Crystal & Space group & Theory & Result & experiment \\
\hline
tetradymite-type Sb$_{2}$Te$_{2}$Se & R-3m & HSEsol & Debye temperature 173 K & - \\
antifluorite K2Se & Fm-3m & rVV10 & calculated band gap 1.8 eV & - \\
perovskite KZnF$_{3}$ & - & PBE+D3 & volume 14 Å³/atom & volume 13.29 Å³/atom (diffraction) \\
EuF$_{2}$ & Fm-3m & r²SCANh & formation energy -4.1 eV/atom & formation enthalpy -1188 kJ/mol (298 K, Knudsen effusion with gas dissociation energy) \\